Computed values

Compound	Symmetry	Case	Method	Remark	Result	measured
ScIn2N3	Cmc2_1, no. 36	-	hybrid DFT (HSE06)	-	calculated direct gap E_g,dir 2.692 eV	-
MoReSn2S8	Pmm2	neutral Re-on-Sn antisite (site 1 of 2), 24-atom cell, from the pure elements	PET-OMat-S (machine-learned potential)	doubtful: it includes the strain energy of another functional's geometry	energy of formation -0.68 eV	-
Au	Fm-3m	(001) surface, 10.2 Å film	rSCAN	-	E_vac − E_F 5.08 eV	work function 5.47 eV (fcc, single crystal, (001) face)
Ba2MnO3	C2/c, no. 15	-	rigid-ion Morse (force field)	not the ground state	volume per atom 18.3 Å³ per atom	Ba2MnO3 (Cc): volume 17.88 Å³/atom (diffraction)